Simulation summary

At the r2SCAN+U level, monoclinic FeMnO6Y2 [P21/c] shows a net spin moment of 0.00 μ_B/atom. At the r²SCAN level, hexagonal AuHf5Sn3 [P63/mcm] (spin polarisation off) shows a density of 12.68 g/cm3, an E_coh per atom of 5.49 eV/atom and a DOS at the Fermi level of 0.759 per eV per atom. According to HSE06, rhombohedral FeMg2O6Pt [R3] has a calculated energy gap of 1.28 eV. At the PBEsol level, CoIr3 [I4/mmm] shows a G-modulus of 208 GPa and an E of 516.8 GPa. At the r²SCAN level, a (112) slab of orthorhombic MnMoP [Pnma] shows a work function φ of 4.24 eV. At the r²SCAN level, the (101) surface of Cu2Ga2Se3S [C2] shows a surface formation energy of 0.50 J/m². According to r2SCAN+U, triclinic Fe9O10 [P-1] has a stabilization energy of the lowest collinear or noncollinear state relative to the ferromagnet of 50 meV per magnetic atom. At the HSE06 level, spiroffite-type Co2O8Te3 shows an elastic modulus E at the HSE06 level of 65 GPa, a shear modulus (HSE06) of 25 GPa, a bulk modulus calculated with the HSE06 hybrid functional of 48 GPa and a specific Young's modulus of 12.0 GPa cm³/g. When it is measured, the bulk modulus is 40 GPa (powder, synchrotron X-ray diffraction in neon).